Calculated properties

Calculations on a film of cubic RbF (100) on tetragonal AgAuF<sub>4</sub> (100) with r²SCAN+rVV10 yield a work of separation (WoS) of 0.521 J/m², a minimum interfacial distance of 2.38 Å and an interface dipole barrier of -2.37 eV.
With r²SCAN+rVV10 with HSE06 band edges, we obtain for a film of cubic NaCl (100) on perovskite LaRhO<sub>3</sub> (001), fit 3 a valence band step from LaRhO<sub>3</sub> to NaCl of -2.41 eV and a conduction band step from LaRhO<sub>3</sub> to NaCl of 2.13 eV.
Calculations on a film of cubic LaPd<sub>3</sub> (111) on cubic BAs (111)A, fit 3 with r²SCAN+rVV10 (remark: this method failed a lab check: work of separation) yield a work of separation (WoS) of 2.28 J/m².
With r²SCAN+rVV10 with HSE06 band edges, we obtain for a film of monoclinic Ta<sub>2</sub>O<sub>5</sub> (111) on rhombohedral GaF<sub>3</sub> (01-12) a valence band step from GaF<sub>3</sub> to Ta<sub>2</sub>O<sub>5</sub> of 3.06 eV and a conduction band step from GaF<sub>3</sub> to Ta<sub>2</sub>O<sub>5</sub> of -0.0107 eV.
With DFT-r2SCAN, we obtain for a (10-13) slab of Cr<sub>4</sub>ZnAsS<sub>4</sub> in P3m1, #156 a γ<sub>surf</sub> of 0.5 J/m².
Calculations on P63/mmc Ti(10-10) on F-43m BP(100) with r²SCAN+rVV10 with HSE06 band edges (remark: this method failed a lab check: a barrier's change between two metals on one substrate) yield a Schottky barrier height for electrons of 1.03 eV and a Schottky barrier height for holes of 0.924 eV.
Calculations on a film of hexagonal Sc<sub>5</sub>Si<sub>3</sub> (10-10) on orthorhombic InGaN<sub>2</sub> (100) [wurtzite (11-20)] with r²SCAN+rVV10 yield a minimum interfacial distance of 2.00 Å and an interface dipole barrier of -0.686 eV.
Calculations on a film of tetragonal Nb<sub>5</sub>Se<sub>4</sub> (100) on zinc-blende BeTe (110) with r²SCAN+rVV10 with HSE06 band edges (remark: this method failed a lab check: a barrier's change between two metals on one substrate) yield a Schottky barrier height for electrons of 1.16 eV and a Schottky barrier height for holes of 1.23 eV.
With r²SCAN+rVV10 with HSE06 band edges, we obtain for P63mc GaN(11-20) on P42/mbc SeO2(100) a valence band step from SeO<sub>2</sub> to GaN of 2.45 eV and a conduction band step from SeO<sub>2</sub> to GaN of 0.627 eV.
With r²SCAN+rVV10, we obtain for a film of fcc Pt (110) on orthorhombic Sb<sub>2</sub>S<sub>3</sub> (100) (remark: this method failed a lab check: work of separation) a work of separation (WoS) of 1.78 J/m².
Calculations on I4/mmm In(101) on P-3c1 Mg4Ta2O9(0001) with r²SCAN+rVV10 with HSE06 band edges (remark: this method failed a lab check: a barrier's change between two metals on one substrate) yield a Schottky barrier height for electrons of 2.46 eV and a Schottky barrier height for holes of 3.43 eV.
With r²SCAN+rVV10 with HSE06 band edges, we obtain for a film of fcc Al (100) on orthorhombic BaZnF<sub>4</sub> (010) (remark: this method failed a lab check: a barrier's change between two metals on one substrate) a Schottky barrier height for electrons of 0.781 eV and a Schottky barrier height for holes of 6.39 eV.
Calculations on Pm-3m TbHg(100) on Fm-3m SrO(100), fit 2 with r²SCAN+rVV10 with HSE06 band edges (remark: this method failed a lab check: a barrier's change between two metals on one substrate; 4f levels left out) yield a Schottky barrier height for electrons of 1.61 eV and a Schottky barrier height for holes of 3.17 eV.
With r²SCAN+rVV10, we obtain for Fm-3m ScS(100) on R3m GeTe(11-20) (remark: this method failed a lab check: work of separation) a work of separation (WoS) of 0.801 J/m².
With r²SCAN+rVV10 with HSE06 band edges, we obtain for a film of tetragonal HfSiS (001) on cubic MgS (100) (remark: this method failed a lab check: a barrier's change between two metals on one substrate) a Schottky barrier height for electrons of 2.61 eV and a Schottky barrier height for holes of 1.23 eV.
Calculations on a film of cubic LiCl (100) on trigonal SrZn<sub>2</sub>P<sub>2</sub> (0001) with r²SCAN+rVV10 with HSE06 band edges yield a valence band step from SrZn<sub>2</sub>P<sub>2</sub> to LiCl of -3.47 eV and a conduction band step from SrZn<sub>2</sub>P<sub>2</sub> to LiCl of 2.98 eV.
Calculations on a film of hexagonal ZrNi<sub>3</sub> (10-10) on hexagonal Si<sub>3</sub>N<sub>4</sub> (10-10) with r²SCAN+rVV10 (remark: this method failed a lab check: work of separation) yield a work of separation (WoS) of 3.07 J/m².
Calculations on CsLaO2 in R-3m (partner: Al(001)) with DFT-r2SCAN yield a r²SCAN adhesion energy per unit area on aluminum (001) of 0.81 J/m², a r2SCAN wetting ratio with Al(001) of 0.38 and an interfacial energy with Al(001) (r2SCAN) of 0.65 J/m².
Calculations on RbC<sub>9</sub> in P6/mmm, #191 with DFT-r2SCAN yield a total magnetic moment per atom of 0.0 μB per atom.
With DFT-HSE06, we obtain for C in Fd-3m, #227 a calculated lowest direct bandgap of 6.99 eV. Measurements on it find a smallest direct gap of 7.06 eV (extrapolated to 0 K, by spectroscopic ellipsometry, on type IIa diamond, or 7.14 eV by another analysis of the spectra).
With DFT-r2SCAN, we obtain for V in contact with InAlAs<sub>2</sub> (110) an interfacial energy of 0.462 J/m².
With r²SCAN+rVV10, we obtain for a film of cubic Fe (100) on cubic KBr (100) a minimum interfacial distance of 3.16 Å and an interface dipole barrier of 1.40 eV.
Calculations on Pt<sub>3</sub>Pd on an Al<sub>2</sub>O<sub>3</sub> substrate with DFT-r2SCAN (remark: a learned potential made the glass; this method failed a lab check: effective work function on HfO₂) yield an effective metal work function of 5.25 eV.
With r²SCAN+rVV10 with HSE06 band edges, we obtain for Fm-3m NaF(100) on P63/mmc ScAl3C3(10-10) a valence band step from ScAl<sub>3</sub>C<sub>3</sub> to NaF of -5.80 eV and a conduction band step from ScAl<sub>3</sub>C<sub>3</sub> to NaF of 2.30 eV.